Simulation summary

With HISS+SOC, we obtain for Ta2WCB2 in Amm2 a calculated VBM–CBM gap of 0.00 eV.
With DFT (PBEsol), we obtain for Ba2MgCl6 in P-62m a calculated VBM–CBM gap of 3.48 eV.
With HISS, we obtain for AuIn2SnBi in P3m1 a calculated VBM–CBM gap of 0.00 eV.
Experiment gives unstrained MgSiP2 (chalcopyrite, I-42d) a band gap of 2.34 eV (UV-vis-NIR transmittance). Calculations on chalcopyrite magnesium silicon phosphide (-2.25% uniaxial strain along [001]) with DD-r2SCANH yield a calculated VBM–CBM gap of 2.02 eV.
Calculations on Sn2TiS3Se3 in R3 with DFT (LDA) yield a calculated VBM–CBM gap of 0.00 eV.
Calculations on ordered Mg0.2Cd0.8Se0.6Te0.4 in R3m with hybrid DFT (HSE06) yield a calculated VBM–CBM gap of 1.19 eV.
With HISS+SOC, we obtain for Ca2AuB in R3m a calculated VBM–CBM gap of 0.00 eV.
Calculations on Ca3NbN3 in Cmcm with hybrid DFT (HSE06) yield a calculated VBM–CBM gap of 1.19 eV.
With DSH, we obtain for SrMgCdAs2O8 in R3 a calculated VBM–CBM gap of 6.29 eV.
Calculations on HfSTe in C2/m with DFT (r2SCAN) yield a calculated VBM–CBM gap of 0.00 eV.
With LDA+SOC, we obtain for SrAgSi in P63/mmc a calculated VBM–CBM gap of 0.00 eV.
In experiments on MgO (Fm-3m), the band gap is 7.8 eV (direct). With hybrid DFT (HSE06), we obtain for wurtzite MgO in P63mc a calculated VBM–CBM gap of 5.18 eV.
Calculations on VTa5Pt2 in P-4m2 with hybrid DFT (HSE06) yield a calculated VBM–CBM gap of 0.00 eV.
With optB88-vdW, we obtain for Ti2Ru in Cmcm a calculated VBM–CBM gap of 0.00 eV.
Calculations on Mo2RhCu in Pmmm with hybrid DFT (HSE06) yield a calculated VBM–CBM gap of 0.00 eV.
With DFT (PBEsol), we obtain for ScAgCd2 in Fm-3m a calculated VBM–CBM gap of 0.00 eV.
With DD-r2SCANH, we obtain for BaCaS2 in R-3m (+0.8% biaxial strain in the (0001) plane) a calculated VBM–CBM gap of 3.80 eV.
Calculations on Ca3InAsO3 in P63/mmc with hybrid DFT (HSE06) yield a calculated VBM–CBM gap of 0.82 eV.
With DFT (r2SCAN), we obtain for YAlO3 in Pnma (at 3 GPa) a calculated VBM–CBM gap of 6.28 eV.
With hybrid DFT (HSE06), we obtain for ZrInZn2 in I-4m2 a calculated VBM–CBM gap of 0.00 eV.
With BLYP, we obtain for Ru2CoAl4 in R-3m (+1% uniaxial strain along [11-20]) a calculated VBM–CBM gap of 0.00 eV.
Calculations on Tl2O2FI in Pmm2 with r2SCAN+D3(BJ) yield a calculated VBM–CBM gap of 0.00 eV.
With HISS, we obtain for CdZn3Ge2O8 in R-3m (on the lattice of CdZn3Sn2O8) a calculated VBM–CBM gap of 3.35 eV.
Calculations on Rb2LiTcO4 in I-4 with revPBE0 yield a calculated VBM–CBM gap of 2.76 eV.